DFT results

compound	space group	system	experiment	theory	remark	result
CsYHg2Cd2	P-3m1	-	-	r2SCAN	-	energy of formation -0.32 eV per atom
TlPbLaCl6	P-6	-	-	r2SCAN+rVV10	without LO-TO splitting	top optical phonon 253 cm⁻¹
La2ZnCoO6	R-3	-	-	r2SCAN+U	-	net moment 0.00 μB per atom
Rb2(NO2)I	Cm	-	-	r2SCAN+rVV10	-	energy of formation -1.24 eV per atom
YPtAs	P63/mmc	element: As	-	r2SCAN, initial state alone	-	mean initial-state estimate of the As 3d5/2 binding energy 40.93 eV; range of the initial-state estimates of As 3d5/2 over the sites 0.00 eV
Ca7Tl2N2Te	Cmmm	-	-	r2SCAN+rVV10	-	net moment 0.00 μB per atom
Li2BaSi	Pmmn	-	volume 25.00 Å³/atom (diffraction)	r2SCAN	-	volume 24.8 Å³ per atom
LiCo3MoO5	C2/c	-	-	derived from harmonic phonons (r2SCAN+U, with PBEsol+U's Born charges)	-	harmonic heat capacity per volume at 298 K by r2SCAN+U 3.44 MJ/(m³·K)
ZnBe2I4Br2	I-42d	-	-	r2SCAN+rVV10	-	net moment 0.00 μB per atom
ZnHf(BO3)2	P312	no spin	-	r2SCAN+rVV10	-	energy of formation -2.75 eV per atom
LiPtH	P4/mmm	-	-	r2SCAN	-	volume 9.7 Å³ per atom
Ca4Tl3H2	I4/mmm	-	-	r2SCAN+rVV10	-	calculated band gap 0.00 eV
KAu5Cd4	P4/mmm	-	-	r2SCAN	-	volume 21.0 Å³ per atom
RbB5C	P4mm	-	-	r2SCAN, of the electrons alone, at long wavelengths	-	refractive index 2.431; birefringence 0.027
BaInSn4	P6/mmm	wavelength: 800, thickness: 10	-	PBEsol, from the optical spectrum	-	plasma energy of the free electrons 6.39 eV
double perovskite Ca2GaTaO6	-	-	-	r2SCAN	-	density 6.18 g/cm³; energy above competing phases -18 meV/atom; cohesive energy 6.25 eV/atom
Ba2W3As3	P-6m2	-	-	r2SCAN+rVV10	-	highest plasma frequency 2.86 eV; ratio of the highest to the middle plasma frequency 2.7
C2H5O2N	P32	-	optical gap 4.86 eV (UV-vis transmission)	vdW-DF2	-	calculated least direct gap 4.97 eV
ZnHfS3	Cmc21	-	-	r2SCAN+rVV10	-	energy of formation -1.36 eV per atom
PdPtTe3	R-3m	-	-	rev-vdW-DF2	-	density 9.44 g/cm³; energy above competing phases 8 meV/atom; states at Fermi level 0.36 per eV per atom
Ti2CF2	R-3m	-	-	r2SCAN+rVV10	-	net moment 0.00 μB per atom
TlBa2Ta3O10	P4/mmm	-	-	r2SCAN	-	net moment 0.00 μB per atom
PbReO4Cl	P3m1	-	-	r2SCAN	-	density 6.50 g/cm³; energy above competing phases 43 meV/atom; cohesive energy 4.92 eV/atom
Li2AgGe	R-3m	-	-	r2SCAN+rVV10	-	highest plasma frequency of any direction 5.27 eV; difference between the highest and the lowest plasma frequency 2.79 eV
MgO	Pm-3m	-	-	r2SCAN	-	mean electron mass 0.32 electron masses
TlLa2IO8	C2/m	-	-	r2SCAN	-	net moment 0.00 μB per atom
ScZr	P4/mmm	-	-	r2SCAN with the coupling to phonons	-	Sommerfeld coefficient γ in r2SCAN 10.21 mJ/(mol K²)
CuSe2	Pa-3	-	superconducting temperature 2.4 K (pyrite, synthesized under high pressure)	isotropic Eliashberg theory in r2SCAN	-	superconducting temperature by isotropic Eliashberg theory in r2SCAN 2.0 K
cubic Laves phase CaRh2	-	-	-	r2SCAN	-	resistivity at 300 K of a square wire 8 nm wide in r2SCAN 91.4 μΩ cm
paraguanajuatite (Bi2Se3)	-	-	formation enthalpy -33.45 kcal/mol, or -0.2901 eV/atom (298 K, thermochemical measurement)	rev-vdW-DF2	-	energy of formation -0.38 eV per atom
ThSbTe	P4/nmm	wavelength: 633, thickness: 10	-	PBE	-	chroma C* 5; share of sunlight that a flat surface absorbs 52 %; share of daylight that a film 10 nm thick passes 30 %; width of the hyperbolic range of photon energy 0.74 eV
Li2OsSi	R-3m	-	-	r2SCAN	-	energy of formation -0.32 eV per atom